{"compound": "C28Cl14O6", "space_group": "P21/c", "method": "rVV10", "computed smallest direct gap [eV]": 0.722}
{"compound": "AlB4P3As2", "space_group": "R3m", "method": "sX-LDA", "computed smallest direct gap [eV]": 2.065}
{"compound": "Ba2Sc3GaO8", "space_group": "P3", "method": "HISS", "computed smallest direct gap [eV]": 5.643}
{"compound": "chalcopyrite AgInSe2", "space_group": "I-42d", "system": "ε_[001] = +2.4%, uniaxial", "method": "HSE06 hybrid DFT", "computed smallest direct gap [eV]": 0.995, "median energy of the optical transitions [eV]": 5.410, "energy relative to the unstrained cell [meV/atom]": 1.278, "uniaxial stress, positive in tension [GPa]": 0.618, "expt.": "unstrained AgInSe2 (I-42d): band gap = 1.2 eV (powder, optical band gap)"}
{"compound": "akimotoite (MgSiO3)", "space_group": "R-3", "system": "-4.5% uniaxial strain along [1-100], other dimensions held", "method": "HSE06 hybrid DFT", "computed smallest direct gap [eV]": 8.713, "hole mass (harmonic mean over directions) [m_e]": 1.379, "energy relative to the unstrained cell [meV/atom]": 28.79, "uniaxial stress, positive in tension [GPa]": -23.73, "expt.": "unstrained MgSiO3 (enstatite, Pbca): band gap = 8.8 eV (300 K, normal-incidence specular reflectance)"}
{"compound": "VS2H", "space_group": "R3m", "system": "ε_[1-100] = +1%, uniaxial", "method": "r2SCAN+D3(BJ)", "computed smallest direct gap [eV]": 2.164}
{"compound": "SbGaF6", "space_group": "R-3", "method": "MS2", "computed smallest direct gap [eV]": 4.180}
{"compound": "W3S2Se4", "space_group": "P3m1", "system": "+0.5% uniaxial strain along [11-20]", "method": "sX-LDA", "computed smallest direct gap [eV]": 1.041}
{"compound": "β-Y2NCl3", "system": "ε_[010] = +1.2%, uniaxial", "method": "HSE06 hybrid DFT", "computed smallest direct gap [eV]": 3.786}
{"compound": "Ba2BiBr", "space_group": "R-3m", "system": "on the lattice of Ba2BiI", "method": "r2SCAN+rVV10", "computed smallest direct gap [eV]": 1.248}
{"compound": "Cd2OTe", "space_group": "I-42d", "system": "-1.5% biaxial strain in the (100) plane", "method": "EV93", "computed smallest direct gap [eV]": 0.243}
{"compound": "Ge2H6Zn", "space_group": "P21/c", "method": "DFT-LDA", "computed smallest direct gap [eV]": 2.581}
{"compound": "AuRhSe2", "space_group": "P63/mmc", "system": "shear strain of +6.75% between the [0001] and [11-20] directions", "method": "GGA-PBEsol", "remark": "doubtful: the gap is so narrow that the bands may be crossed or inverted", "computed smallest direct gap [eV]": 0.598}
{"compound": "NaTaF6", "space_group": "P42/mcm", "method": "HSE06 hybrid DFT", "computed smallest direct gap [eV]": 8.489, "hole mass (harmonic mean over directions) [m_e]": 4.885, "elastic constant C11 [GPa]": 47.25, "elastic constant C12 [GPa]": 15.14, "elastic constant C13 [GPa]": 13.66, "elastic constant C33 [GPa]": 38.53}
{"compound": "SbGaO3", "space_group": "Cm", "method": "DSH", "computed smallest direct gap [eV]": 4.898, "median energy of the optical transitions [eV]": 8.964}
{"compound": "RhBiSe", "space_group": "P213", "system": "(111) in-plane biaxial strain of +1%", "method": "HSE06 hybrid DFT", "computed smallest direct gap [eV]": 1.046, "energy relative to the unstrained cell [meV/atom]": 2.477, "mean in-plane stress, positive in tension [GPa]": 2.020}